WC predicts that Co2Pt in Cmcm (spins up-up-down-down) has a maximum local spin moment of 1.591 μ_B and an energy referenced to the solution from a parallel initial spin alignment of 170.5 meV per Co atom.

HSE06 gives trigonal ordered Ba0.5Sr0.5Fe2O4 in P-31m, #162 (remark: not the ground state) a maximum local spin moment of 4.147 μ_B.

HSE06 predicts that tetragonal VPd5Te in P4/mmm, #123 (under uniaxial strain of -1.5% in the [001] direction) has a maximum local spin moment of 1.945 μ_B.

HSE06 gives hexagonal MgVN2 in P6_3/mmc, #194 a maximum local spin moment of 1.062 μ_B.

LDA predicts that monoclinic FeGaI6 in Cm, #8 (pressure: 2 GPa) has a maximum local spin moment of 3.337 μ_B.

r2SCAN+SOC gives trigonal Sr3NiSb2O9 in P-3m1, #164 a maximum local spin moment of 1.686 μ_B and a magnitude of the largest atomic orbital magnetic moment of 0.088 μ_B.

HSE06 gives rhombohedral TbLiS2 in R-3m, #166 a maximum local spin moment of 5.898 μ_B.

sX-LDA predicts that cubic ordered K0.5Rb0.5UO3 in Fm-3m, #225 (under uniaxial strain of +3% in the [111] direction) has a maximum local spin moment of 1.308 μ_B.

HSE06 gives trigonal Cu2MnAlO4 in P-3m1, #164 a maximum local spin moment of 3.937 μ_B.

r2SCAN+rVV10 gives rhombohedral Ba2MnGa2O6 in R-3m, #166 a maximum local spin moment of 2.961 μ_B.

PBE0 predicts that orthorhombic RuF2I2 in Cmmm, #65 (remark: doubtful: the result may have an error that comes from the set-up or the analysis) has a maximum local spin moment of 1.336 μ_B.

HSEsol predicts that NbMn2Te6 in C2/m (+1.6% biaxial strain in the (010) plane, other dimensions held) has a maximum local spin moment of 4.005 μ_B.

MGGAC predicts that Ba2ScRuO6 in Fm-3m (remark: not the ground state) has a maximum local spin moment of 2.118 μ_B. In experiments on Ba2ScRuO6 (Fm-3m), the ordered moment is 2.04 μB (for Ru, 3 K, neutron powder diffraction).

M06-SX predicts that tetragonal K2BaIrO4 in I-4m2, #119 has a maximum local spin moment of 1.839 μ_B.

HSE06 gives tetragonal manganese telluride (MnTe) in P4_2/mnm, #136 (remark: not the ground state) a maximum local spin moment of 4.529 μ_B. Experiment gives MnTe (NiAs type, P63/mmc) an ordered moment of 5 μB (for Mn).

HSE06 predicts that monoclinic Sr2CrNbO6 in C2/m, #12 (FM ordering) has a maximum local spin moment of 2.784 μ_B.